Calculated properties

* lithium orthovanadate [I-43m, no. 217]: GW (G₀W₀@r2SCAN) calculated VBM–CBM gap 4.7 eV; vs measured: Li3VO4 (Pmn21): optical gap 3.87 eV (single crystal, UV-visible transmission edge)
* Ti2FeF9 [P-3m1, no. 164]: GGA-PBEsol ρ 3.040 g/cm³, average distance from each atom to its closest neighbor 1.903 Å, lattice constant a 5.491 Å, unit-cell parameter c 6.747 Å, ⟨d_NN⟩ (Fe site, 6-fold coordination) 2.001 Å
* CoPdAu2In [P3m1, no. 156], uniaxial [0001] strain of -1%: PET-OMat-S (machine-learned potential) volume per atom 19 Å³ per atom
* YInRu2O7 [Imma, no. 74]: GGA-PBEsol (remark: not the ground state) density of states within about 0.4 eV of the Fermi energy 0.652 states/eV per atom, spin polarization P close to the Fermi level -26.96 %, highest spin magnetic moment among all atomic sites 0.779 Bohr magnetons